First-principles data

| Crystal | Space group | Case | Method | Result | measured |
|---|---|---|---|---|---|
| TlPbI2Br | P21/m | - | DFT (PBEsol) | mass density 5.684 g/cc; ⟨dNN⟩ 3.133 Å; a 4.413 Å; unit cell dimension b 16.96 Å; c 5.819 Å; β (conventional cell) 90.58 deg | - |
| nickel monoaluminide (NiAl) | R-3m | - | DFT (PBE) | mass density 5.449 g/cc; ⟨dNN⟩ 2.441 Å; a 2.732 Å; c 24.23 Å; mean bond length between the Al site and its 12 nearest neighbours 2.688 Å | NiAl (B2, Pm-3m): density = 5.9 g/cm³ |
| A15 Nb3Ga | Pm-3n | - | DFT (PBEsol) | mass density 8.621 g/cc; ⟨dNN⟩ 2.636 Å; a 5.120 Å; mean bond length between the Nb site and its 14 nearest neighbours 2.975 Å | a = 5.17 Å (annealed) |
| Hf2SSe3 | P-3m1 | P-3m1 order with 12% unlike pairs | PBE+D3(BJ) | mass density 7.369 g/cc; ⟨dNN⟩ 2.626 Å; a 3.688 Å; c 23.95 Å | - |
| Ba3GaPO7 | P6_3mc | - | r2SCAN meta-GGA | mass density 4.815 g/cc; ⟨dNN⟩ 1.875 Å; a 5.900 Å; c 14.29 Å; mean bond length between the Ga site and its 3 nearest neighbours 1.767 Å | - |
| Zr3VC4 | Pm-3m | - | DFT (PBEsol) | mass density 6.560 g/cc; ⟨dNN⟩ 2.276 Å; a 4.552 Å; mean bond length between the Zr site and its 6 nearest neighbours 2.276 Å | - |
| ordered Sc2Se1.5Te1.5 | P2/m | - | PBE+D3(BJ) | mass density 5.158 g/cc; ⟨dNN⟩ 2.700 Å; a 6.828 Å; unit cell dimension b 3.934 Å; c 9.819 Å; β (conventional cell) 102.6 deg | - |
| B20 manganese silicide | - | +1% (001) biaxial strain | DFT (PBEsol) | mass density 6.082 g/cc; ⟨dNN⟩ 2.268 Å; distance from silicon to the closest atom in its first coordination shell 2.268 Å; longest Si bond length in the first coordination shell 2.790 Å; (001) out-of-plane strain -0.539 % | unstrained MnSi (cubic, P213): density = 5.9 g/cm³ |
| TiN | P63/mmc | - | DFT (PBEsol) | mass density 5.523 g/cc; ⟨dNN⟩ 2.105 Å; a 2.912 Å; c 5.066 Å; mean bond length between the Ti site and its 6 nearest neighbours 2.105 Å | TiN (cubic, Fm-3m): density = 5.4 g/cm³ (293 K) |
| δ-HAlO2 | Pmn2_1 | - | PBE+D3(BJ) | mass density 3.517 g/cc; ⟨dNN⟩ 1.361 Å; a 2.844 Å; unit cell dimension b 4.216 Å; c 4.724 Å; shortest Al–X distance (X any atom) 1.878 Å | density = 3.533 g/cm³ (δ), a = 2.83 Å (single crystal, 295 K, single-crystal X-ray diffraction, on the paper's own axes) |
| HfPdS4 | P2/m | - | r2SCAN+rVV10 | mass density 5.586 g/cc; ⟨dNN⟩ 2.443 Å; a 5.728 Å; unit cell dimension b 3.590 Å; c 5.973 Å; β (conventional cell) 91.35 deg | - |
| MnPtAs | P-62m | ferromagnetic (0001) planes stacked antiferromagnetically | DFT (PBE) | mass density 11.08 g/cc; ⟨dNN⟩ 2.524 Å | - |